compound, symmetry, case, functional, remark, result, measured
Nb2O2IBr3, P1, -, r²SCAN+D3(BJ), -, density 5.049 g/cm³; mean distance to the nearest neighbour 2.252 Å; lattice constant a 3.882 Å; lattice constant b 7.173 Å; lattice constant c 7.378 Å; mean distance from Br to its 2 nearest neighbours 2.626 Å, -
Mo2WB6 (molybdenum tungsten boride), R-3m, -, r²SCAN, -, volume 9 Å³/atom, -
WAlC2, P3m1, -, r²SCAN, -, "density of states within about 0.2 eV of the Fermi level 0.419 states/eV per atom; mean Fermi velocity 3.213 10⁵ m/s; Drude plasma energy (mean over directions) 3.388 eV; Drude plasma energy (in the basal plane) 3.288 eV; Drude plasma energy (along c) 3.581 eV; resistivity times mean free path, ρλ (mean over directions) 15.76 10⁻¹⁶ Ω m²", -
KLu2NbO6 (potassium lutetium niobium oxide), R3, -, PBEsol, -, shear modulus (Hill average) 53.51 GPa; Young's modulus (Hill average) 140.3 GPa; elastic constant C11 223.2 GPa; elastic constant C12 111.6 GPa; elastic constant C13 72.25 GPa, -
Cu2SiS2Te, Imm2, at 8 GPa, r²SCAN, without LO-TO splitting, highest zone-center phonon frequency 568 cm-1, -
Zn4OTe3, P-43m, +1.5% (001) biaxial strain, r²SCAN, -, lowest optical phonon at the zone centre (negative if imaginary) 62.50 cm⁻¹, -
NbSi2 (niobium silicide), Cmcm, -, HSE06, -, formation energy -0.5 eV/atom, NbSi2 (P6222): formation enthalpy = -138.2 kJ/mol
ScAl2Si (scandium aluminum silicide), I4/mmm, -, PBEsol, -, "resistivity times mean free path, ρλ (mean over directions) 13.82 10⁻¹⁶ Ω m²; resistivity times mean free path, ρλ (in the basal plane) 13.84 10⁻¹⁶ Ω m²; resistivity times mean free path, ρλ (along c) 13.77 10⁻¹⁶ Ω m²; Poisson's ratio (Hill average) 0.196; longitudinal speed of sound in a polycrystal 7.794 km/s; transverse speed of sound in a polycrystal 4.792 km/s", -
Ra2SrBr6, P-62m, -, PBEsol, -, bulk modulus 33 GPa, -
NbPt2S3Se3, Cm, -, rVV10, -, formation energy -0.5 eV/atom, -
AuCu4Sb (gold copper antimonide), F-43m, -, PBEsol, -, volume 14 Å³/atom, -
MgGeN2, R3m, +2% (10-10) biaxial strain, PBEsol, doubtful: the gap is so narrow that the bands may be crossed or inverted, calculated band gap 0.1 eV, "MgGeN2 (Pna21): band gap = 4.28 eV (film, optical transmittance)"